Computed values

Formula	Symmetry	System	measured	Functional	Remark	ω_max(Γ) [cm-1]
InSnO3	P-31m	-	-	r²SCAN+D3(BJ)	without LO-TO splitting	719
BaLa2ZnSe5	#140	-	-	DFT-PBEsol	without LO-TO splitting	261
3R-molybdenum diselenide	-	under uniaxial strain of -2.4% in the [0001] direction	MoSe2 (2H, P63/mmc): highest zone-centre phonon 353 cm⁻¹ (few layers, film, 2 layers, 300 K, confocal Raman)	r²SCAN+D3(BJ)	without LO-TO splitting	354
Pb4CdSTe4	#166	at 4 GPa	-	DFT-PBEsol	without LO-TO splitting	203
InGa4P3Sb2	#160	+3% (0001) biaxial strain, out-of-plane dimension fixed	-	DFT (r2SCAN)	without LO-TO splitting	344
Sc2HfRh2	P-3m1	-	-	DFT-PBEsol	without LO-TO splitting	241
Ba3W2O9	#166	-	-	DFT-PBEsol	without LO-TO splitting	860
Mo2ReSSe5	#8	-2.4% (001) biaxial strain, out-of-plane dimension fixed	-	r²SCAN+D3(BJ)	without LO-TO splitting	392
Mg2Al2S3Te2	#164	at 1.5 GPa	-	HSE06+D3	without LO-TO splitting	586
YFeB2O6	#148	-	-	PET-OMat-S (machine-learned potential)	not the ground state; without LO-TO splitting	1192
Ti2Mg	#139	-	-	HISS	without LO-TO splitting	316
MgVN2	#166	-	-	MACE-MPA-0 (machine-learned potential)	without LO-TO splitting	545
MnTaGaC	#164	-	-	DFT (r2SCAN)	without LO-TO splitting	694
NaICl	#1	-	-	hybrid DFT (HSE06)	without LO-TO splitting	311
cubic perovskite CsYbCl3	-	under uniaxial strain of +2.4% in the [110] direction, other dimensions fixed	-	DFT-PBEsol	without LO-TO splitting	241
VFe4AlGe2	#166	-	-	DFT (r2SCAN)	without LO-TO splitting	361
KInO2	#166	-	-	SevenNet-l3i5 (machine-learned potential)	without LO-TO splitting	449
BaSrHf3O8	Cm	-	-	DFT (r2SCAN)	without LO-TO splitting	663
ZrNi2P2	#139	under biaxial strain of -0.5% in the (100) plane	-	DFT-PBEsol	without LO-TO splitting	460
FeGa2Si	#194	-3.6% (0001) biaxial strain, out-of-plane dimension fixed	-	DFT-PBEsol	without LO-TO splitting	457
Pb5SnTe6	C2/m	+2.25% biaxial strain in the (100) plane	-	GFN1-xTB (tight binding)	without LO-TO splitting	168
Ba2Mg2O2SeTe	#156	-	-	SevenNet-0 (machine-learned potential)	without LO-TO splitting	589
ordered Sn0.4375Ge0.5625	#156	-	-	DFT (r2SCAN)	without LO-TO splitting	259
wurtzite indium antimonide	-	+4.5% shear, axes [0001] and [1-100]	unstrained InSb (F-43m): highest zone-centre phonon 179.5 cm⁻¹ (300 K, THz-TDS and far-FTIR reflectivity)	SevenNet-0 (machine-learned potential)	without LO-TO splitting	154
Ni2Ga2Sn	#164	-4.5% (0001) biaxial strain, out-of-plane dimension fixed	-	hybrid DFT (HSE06)	without LO-TO splitting	281
Y2CuIn	#225	-	-	DFT (r2SCAN)	without LO-TO splitting	153
CsSrP	R-3m	-	-	DFT-PBEsol	without LO-TO splitting	224
Ga2NSb	#26	-	-	PET-OMat-S (machine-learned potential)	without LO-TO splitting	499
B4AlSb3As2	#44	under uniaxial strain of +0.75% in the [001] direction	-	DFT-PBEsol	without LO-TO splitting	625
Cu2InGaSe2Te2	C2	-1.5% biaxial strain in the (001) plane	-	DFT (r2SCAN)	without LO-TO splitting	221
ordered Ba0.25Ca0.75Ge2	#155	in the unit cell of BaCa3Si8	-	PET-MAD-S 1.6 (machine-learned potential)	without LO-TO splitting	293
indium oxide	#12	under uniaxial strain of +3% in the [100] direction	In2O3 (Ia-3): highest zone-centre phonon 636 cm⁻¹ (at 10 K, by Raman spectroscopy, on a single crystal)	PET-OMAD-S (machine-learned potential)	without LO-TO splitting	600